First-principles data

MoPt3 (space group Pm-3m, no. 221), (001) in-plane biaxial strain of +0.75%; MEAM (force field); volume per atom: 14.9 Å³/atom
ZrSeS (space group P-4m2, no. 115), +1% strain applied along the [100] axis; DFT-PBEsol; ΔE vs. the undeformed cell: 0.477 meV/atom; stress along the uniaxial loading direction (positive for tension): 0.641 GPa
Ni2PdSn2 (space group P3m1, no. 156); RPA@r²SCAN; formation energy: -0.34 eV atom⁻¹
BaZnMnO4 (space group Fmm2, no. 42); PBEsol+DMFT; theoretical VBM–CBM gap: 1.26 eV
Sr4PBiS (space group I4mm, no. 107), under 1 GPa pressure; DFT-PBEsol; volume per atom: 33.4 Å³/atom
KHgN3O6 (space group R3); DFT-r2SCAN; volume per atom: 14.5 Å³/atom
ScBi2SeS3Cl (space group Cm, no. 8), +1.5% biaxial strain parallel to (001), zero out-of-plane strain; DFT-HSE06; theoretical Eg (direct): 2.801 eV; ΔE vs. the undeformed cell: 3.341 meV/atom; mean in-plane stress (negative in compression): 1.512 GPa
NiVO4 (space group P2/c), at 1.5 GPa; DFT-r2SCAN; magnetic moment per atom: 0.17 μ_B/atom
BaCu2SnGe (space group I4mm), +2.4% biaxial strain in the (001) plane; mBEEF; theoretical VBM–CBM gap: 0.00 eV
InGaAsSb (space group P4/mmm), at 0.5 GPa; optB88-vdW; density of states within about 0.2 eV of the Fermi energy: 0.621 states/eV per atom; average electron speed at the Fermi level: 7.654 10⁵ m/s
Ag2CaCl4 (space group C2/m, no. 12), at the lattice parameters of Ag2CaBr4; DD-r²SCANH; theoretical Eg (direct): 5.378 eV
ThCr2Ge2 (space group I4/mmm, no. 139), under 7.5 GPa pressure; r²SCAN+rVV10; density of states within about 0.2 eV of the Fermi energy: 0.395 states/eV per atom; maximum spin magnetic moment on a single atom: 3.150 μ_B
ZrMnGe (space group P-62m, no. 189); DFT-r2SCAN; magnetic moment per atom: 0.89 μ_B/atom
Ba3Cu (space group Cmmm, no. 65), at the lattice parameters of Ba3Ni; DFT-r2SCAN; ⟨dNN⟩: 3.150 Å; mean distance between the copper site and the 6 closest atoms: 3.156 Å
WRu4 (space group I4/m, no. 87); r²SCAN+rVV10; density of states within about 0.2 eV of the Fermi energy: 0.958 states/eV per atom
Sn2Pt3S5Se5 (space group P3m1, no. 156); vdW-DF3-opt2 (remark: doubtful: the gap is so narrow that the bands may be crossed or inverted); theoretical Eg (direct): 0.927 eV
FePd4Ni4 (space group I4/mmm), +3% biaxial strain in the (110) plane; PET-OMat-S (machine-learned potential); ΔE vs. the undeformed cell: 11.55 meV/atom; mean in-plane stress (negative in compression): 4.382 GPa
NbPtSi (space group Imma, no. 74); MACE-MPA-0 (machine-learned potential); G_Hill: 82.15 GPa; E_VRH: 218.3 GPa; Voigt-Reuss-Hill Poisson ratio ν_VRH: 0.329; aggregate compressional wave velocity VP: 5.235 km/s; transverse sound velocity vt of the polycrystalline aggregate: 2.644 km/s; Debye temperature from elastic constants: 358.7 K
Mg4RuZn3 (space group P4/mmm, no. 123); BEEF-vdW; formation energy: -0.07 eV atom⁻¹
Sc5Co4Pd (space group P4/mmm), -1% biaxial strain in the (001) plane; DFT-PBEsol (remark: doubtful); ΔE vs. the undeformed cell: 2.029 meV/atom
HfPdCdAl (space group F-43m, no. 216); MS-PBEl; volume per atom: 17.6 Å³/atom
YSc2GaN4 (space group Pmmm, no. 47); PET-OMat-S (machine-learned potential); G_Hill: 104.1 GPa; E_VRH: 261.3 GPa; Voigt-Reuss-Hill Poisson ratio ν_VRH: 0.255; aggregate compressional wave velocity VP: 7.744 km/s; transverse sound velocity vt of the polycrystalline aggregate: 4.441 km/s; Debye temperature from elastic constants: 641.9 K
Pd3NiSn2Sb6 (space group R-3), +1.5% biaxial strain in the (10-10) plane; DFT-r2SCAN; density of states within about 0.4 eV of the Fermi energy: 0.403 states/eV per atom; ΔE vs. the undeformed cell: 3.084 meV/atom; mean in-plane stress (negative in compression): 1.437 GPa
Mg3Cu4Sn (space group I4/mmm, no. 139); PET-OMat-S (machine-learned potential); bulk modulus: 74 GPa
Zr2Sn (space group I4/mcm, no. 140); DFT-r2SCAN; volume per atom: 22.9 Å³/atom
Zn3BeN2O (space group P4/mmm, no. 123); DFT-HSE06; lowest zone-centre optic mode frequency (negative when imaginary): 97.15 cm^-1
Cd3HgSSe3 (space group Pm); Stillinger-Weber (force field) (remark: without LO-TO splitting); highest Γ-point phonon frequency: 351 cm^-1
CsHgGaF6 (space group P312); DFT-HSE06; theoretical VBM–CBM gap: 5.18 eV
Mg2Ga (space group P-62c, no. 190), under 2 GPa pressure; DFT-PBEsol; volume per atom: 18.9 Å³/atom [experiment: Mg2Ga (P-62c) at ambient pressure: volume = 20.15 Å³/atom (diffraction)]
VHf3S4Te4 (space group P3m1, no. 156), shear strain of +2.4% between the [11-20] and [0001] directions; DFT (LDA); density of states within about 0.4 eV of the Fermi energy: 0.424 states/eV per atom; spin polarization near the Fermi level: 29.92 %; maximum spin magnetic moment on a single atom: 1.382 μ_B
BaLu2PdO5 (space group P4/mbm, no. 127); Hartree-Fock; strong-absorption edge at α = 10 × 10⁴ cm⁻¹: 14.17 eV; R(589 nm): 6.523 %; n at 589 nm: 1.686; optical extinction coefficient at a wavelength of 589 nm: 0.000; n at 193 nm: 1.736; optical extinction coefficient at a wavelength of 193 nm: 0.000
perovskite yttrium scandate; DFT-r2SCAN (remark: doubtful: two programs disagree under PBEsol); optical extinction coefficient at a wavelength of 193 nm: 1.000